Simulation summary

cotunnite (PbCl2) in Pnma
functional: r²SCAN0
volume: 26.7 A^3/atom
experiment: volume 25.91 Å³/atom (diffraction)

O7Ti4 in P-1, triclinic
functional: rVV10
volume: 10.8 A^3/atom
experiment: volume 10.57 Å³/atom (diffraction)

CsErSe3Zn in Cmcm, orthorhombic
functional: r²SCAN+rVV10
remark: 4f levels left out
computed energy band gap: 2.57 eV
experiment: optical gap 2.56 eV (for the face normal to the 10.9 Å axis, at an unstated temperature, by optical absorption, on a single crystal)

CaTi2O4-type Cr2MgO4
functional: r²SCAN+D3
effective isotropic shear modulus μ: 110 GPa
E_iso: 280 GPa
ν (polycrystalline): 0.278
C11: 402 GPa
C12: 129 GPa
C13: 81.1 GPa

orthorhombic LuFeO3 in Pnma
functional: B3LYP
computed energy band gap: 3.57 eV
experiment: optical gap 2.06 eV (orthorhombic perovskite, powder, UV-visible absorbance)

FeSi2 in Cmce
functional: MS2
volume: 12.2 A^3/atom
experiment: volume 12.54 Å³/atom (diffraction)

Bi2O6Sr in P-31m, trigonal
functional: HSE06+D3
computed minimum vertical gap between the valence and conduction bands: 3.15 eV

BiIO4 in Pca21, orthorhombic
functional: rVV10
computed energy band gap: 2.21 eV
experiment: optical gap 3.13 eV (orthorhombic, powder, 298 K, indirect, UV-vis diffuse reflectance)

orthorhombic perovskite AgNbO3 in Pbcm, orthorhombic
functional: HSE
unit cell dimension a: 5.584 angstrom
length of lattice vector b: 5.650 angstrom
length of lattice vector c: 15.548 angstrom
experiment: a = 5.547, b = 5.604, c = 15.642 Å (polycrystal, 295 K, on the paper's own axes)

rocksalt BrNa in Fm-3m, cubic
functional: LDA
maximum Gamma-point phonon wavenumber with the LO-TO correction: 215 1/cm
LO phonon frequency at Γ: 215 1/cm
experiment: zone-centre LO phonon 209 cm⁻¹ (infrared reflectivity oscillator fit)

half-Heusler TiCoSb in F-43m
functional: BLYP
unit cell dimension a: 5.979 angstrom
experiment: a = 5.883 Å (C1b half-Heusler, X-ray powder diffraction)

Fe2P-type GePt2 in P-62m, hexagonal
functional: r²SCAN+rVV10
volume: 15.3 A^3/atom

CuInTe2 in I-42d
functional: r²SCAN+D4
effective isotropic shear modulus μ: 21.9 GPa
E_iso: 57.6 GPa
ν (polycrystalline): 0.312
C11: 69.3 GPa
C12: 42.5 GPa
C13: 41.7 GPa
experiment: Young's modulus 64 GPa (chalcopyrite, ultrasound), Poisson's ratio 0.313

perovskite KNiF3 in Pm-3m
functional: r²SCAN+rVV10
energy of cohesion: 4.38 eV per atom

tetragonal scheelite BiO4V in I41/a, tetragonal
functional: r²SCANh
remark: of the electrons alone, at long wavelengths
refractive index n: 2.46
double refraction: 0.180
experiment: BiO4V (phase not stated): refractive index 2.45 (at 670 nm, mean index)

Cu2S4SnTl2 in Ibam, orthorhombic, geometry optimized with r2SCAN
functional: HSE
computed energy band gap: 1.05 eV
experiment: band gap 1.4 eV (powder)